crystal; space group; case; theory; remark; result; measured
Al1 Mn1 Pt2; -; thin (110)-oriented layer, approximately 12 Å thick, with Zn on the outermost Al sites; HSE06 hybrid DFT; -; theoretical band gap 0.0 eV; -
MgCdSe2; Pmc21; Zn substituting for Cd, 1 in 8; r2SCAN meta-GGA; -; substitution energy -0.1 eV; -
Re7 Si6 U4; Im-3m; gallium replacing silicon, on 1 of 12 sublattice sites; MS-B86bl; -; density of states within about 0.4 eV of the Fermi level 0.861 states/eV per atom; -
Mg1 O3 Zn2; P3m1; gallium replacing zinc (site 4 of 4), on 1 of 16 sublattice sites; HSE06 hybrid DFT; -; "theoretical widest gap near the Fermi level 2.103 eV; theoretical gap between filled and empty levels 0.000 eV"; Mg1 O3 Zn2 (alloy, P63mc): band gap = 3.99 eV (film, optical transmission)
A15 Mo3Sn; Pm-3n; Mg substituting for Mo, 1 in 24; r2SCAN+SOC; -; density of states within about 0.4 eV of the Fermi level 0.540 states/eV per atom; -
In1 Sc7; Fm-3m; lutetium replacing scandium (next to 2 In and 10 Sc), on 1 of 28 sublattice sites; r2SCAN+SOC; -; substitution energy 0.0 eV; -
Zr6CuAs2; P-62m; (10-10) surface, 6.4 Å film; r2SCAN+SOC; -; work function 3.7 eV; -
Ba1 In2 Te4; P4/nbm; (1 0 1) surface plane, 10.9 Å thick; HSE06 hybrid DFT; -; ionization potential 5.7 eV; -
Al4 Pt4 Sr3; I-42m; neutral aluminum-on-platinum antisite defect, 33 atoms/cell; DFT (PBEsol); -; density of states within about 0.4 eV of the Fermi level 0.455 states/eV per atom; -
Al1 Cu2 Ni1; R3m; (11-20) surface plane, 6.5 Å thick; DFT-LDA; doubtful: it includes the strain energy of another functional's geometry; surface energy 2.1 J/m²; -
Mn1 Ta2 W1; Pmma; (0 0 1) surface plane, 8.8 Å thick; HSE06 hybrid DFT; doubtful: it includes the strain energy of another functional's geometry; surface energy 3.3 J/m²; -
Ga1 N1 O1 Zn1; Pmc2_1; -; SevenNet-0 (machine-learned potential); -; volume 12 Å³ per atom; -
CsRbCd2Sb2; P4mm; Si substituting for Sb (site 1 of 2), 1 in 8; TM; -; density of states within about 0.4 eV of the Fermi level 0.259 states/eV per atom; -
Cd4 Pd3; Immm; -; r2SCAN meta-GGA; -; theoretical band gap 0.0 eV; -
Mg2 Pb2 S5 Sn1; R3m; neutral lead vacancy (site 1 of 2), 30 atoms/cell; HSE06 hybrid DFT; -; "theoretical widest gap near the Fermi level 1.754 eV; theoretical gap between filled and empty levels 1.754 eV"; -
Al8 Ge1 Ir2; C2/m; -; r2SCAN meta-GGA; -; density of states within about 0.4 eV of the Fermi level 0.232 states/eV per atom; -